Calculated properties

Compound & Symmetry & System & lab value & Theory & Remark & Highest zone-center phonon frequency [cm-1] \\
\hline
AlCuInLiTe$_4$ & I$\bar{4}$ & +2% uniaxial strain along [110] & - & r²SCAN & without LO-TO splitting & 347 \\
Hg$_3$Pt$_2$Sr & P6/mmm & - & - & r²SCAN & without LO-TO splitting & 167 \\
MgLa2HfO6 & R-3 & on the lattice of MgLa2GeO6 & - & LDA+U & without LO-TO splitting & 840 \\
Mg$_2$S$_3$SeZn$_2$ & P3m1 & +2% uniaxial strain along [11-20], other dimensions held & - & r²SCAN & without LO-TO splitting & 381 \\
tetragonal PbTiO3 & P4mm & +1.5% shear strain between [001] and [100] & unstrained PbTiO3 (tetragonal, P4mm): highest zone-centre phonon 794 cm⁻¹ (single crystal, A1(LO3) mode, Raman) & r²SCAN & without LO-TO splitting & 741 \\
HfI$_6$Ru & P$\bar{3}$1m & -0.75% biaxial strain in the (0001) plane & - & rVV10 & without LO-TO splitting & 187 \\
Ag2InAlS2Se2 & C2 & - & - & PET-OMat-S (machine-learned potential) & without LO-TO splitting & 402 \\
BaLaNi2P2 & P-3m1 & - & - & SevenNet-l3i5 (machine-learned potential) & without LO-TO splitting & 266 \\
MgSe2 & Pnnm & - & - & r²SCAN & without LO-TO splitting & 279 \\
silicon carbide & Cmmm & - & SiC (3-layer polytype, F-43m): highest zone-centre phonon 795 cm⁻¹ (Raman) & BEEF-vdW & doubtful: the k-mesh, or the interpolation on it, may be too coarse; without LO-TO splitting & 1413 \\
STi$_3$ & R$\bar{3}$c & - & - & MACE-MPA-0 (machine-learned potential) & without LO-TO splitting & 425 \\
CrCu5 & P4/mmm & on the lattice of CrNi5 & - & r²SCAN & without LO-TO splitting & 329 \\
In$_3$ScSe$_6$ & R3m & - & - & PET-OMat-S+D3(BJ) (machine-learned potential) & without LO-TO splitting & 266 \\
CuIn$_2$Nb & P4/mmm & - & - & HSE & without LO-TO splitting & 224 \\
AuInPd$_2$ & P4/mmm & - & - & PET-MAD-S 1.6 (machine-learned potential) & without LO-TO splitting & 174 \\
GaAl4PAs4 & Imm2 & - & - & DFT-LDA & without LO-TO splitting & 432 \\
Hf$_2$NiTa & P4/mmm & - & - & r²SCAN & without LO-TO splitting & 171 \\
Pt2Cd3 & P-3m1 & - & - & HSE & without LO-TO splitting & 174 \\
BaPtZn & P63/mmc & - & - & GGA-PBEsol & without LO-TO splitting & 179 \\
AlBN$_2$ & P$\bar{4}$m2 & at 5 GPa & - & r²SCAN & without LO-TO splitting & 1104 \\
barium hexafluoroplumbate & R$\bar{3}$ & - & - & GGA-PBEsol & without LO-TO splitting & 497 \\
CuO$_3$V & Cmcm & - & - & HSE & without LO-TO splitting & 1041 \\
GeLi$_4$Pd$_4$ & I4/mmm & - & - & HSE & without LO-TO splitting & 435 \\
Al$_2$N$_3$Sc & I$\bar{4}$m2 & - & - & r²SCAN & without LO-TO splitting & 765 \\